Simulation summary

We ran r²SCAN on Ag<sub>7</sub>Hg(AsO<sub>4</sub>)(SO<sub>4</sub>)Te<sub>2</sub> in P2<sub>1</sub> and found that its total magnetic moment per atom is 0.00 μB/atom. When cadmium silicon phosphide in Pna2<sub>1</sub> (carriers: holes) is calculated with HSE06, the hole mass m<sub>h</sub> along the lowest-mass direction with the HSE06 hybrid functional is 0.23 m_e, the maximum effective mass of holes over all directions with the HSE06 hybrid functional is 1.41 m_e, the assured hole DOS mass m<sub>dh</sub> calculated with the HSE06 hybrid functional is 0.65 m_e, the valence band complexity factor N<sub>v</sub>*K* from HSE06 is 1.5, the assured hole Fermi surface complexity factor (HSE06) is 1.5 and the smallest HSE06 direct gap between the top two valence bands near the band edge is 0.14 eV. When cubic perovskite potassium niobate(100) is calculated with r²SCAN, the E<sub>surf</sub> is 1.00 J m-2. When CH3NH3TlGe2Br6 in R3 is calculated with r2SCAN+rVV10, the calculated direct band gap is 1.71 eV. When Nd<sub>2</sub>Ru<sub>5</sub>B<sub>4</sub>(133) in Fmmm is calculated with r²SCAN, the WF is 3.67 eV. When Li<sub>2</sub>PdGeO<sub>4</sub> in Pnnm is calculated with HSE06, the calculated direct band gap is 1.35 eV and the calculated E<sub>gap</sub> with SO coupling is 0.57 eV. When Sb<sub>4</sub>Si<sub>3</sub>O<sub>12</sub> in I-43d is calculated with r²SCAN, the calculated band gap E<sub>g</sub> is 4.58 eV. When ScFeP in Pnma (compare: mixture) is calculated with PBEsol against the same mixture relaxed again, the energy above the competing phase assemblage at the GGA-PBEsol level is -124 meV/atom. When C15 CaAl<sub>2</sub> in Fd-3m is calculated with r²SCAN, the elastic shear modulus is 47 GPa and the E is 112 GPa. Experiment gives it a Young's modulus of 85.5 GPa (nanoindentation). We ran r²SCAN on Hf<sub>2</sub>CrCo<sub>3</sub> in R-3m and found that its mean atomic volume is 14.2 Å^3/atom. We ran r2SCAN+rVV10 on Mg<sub>2</sub>InAsTe<sub>2</sub> in Cmc2<sub>1</sub> and found that its total magnetic moment per atom is 0.00 μB/atom. When Fe<sub>14</sub>Cu<sub>3</sub>Al<sub>10</sub>Si in Pmm2 is calculated with r²SCAN, the K<sub>0</sub> is 140 GPa.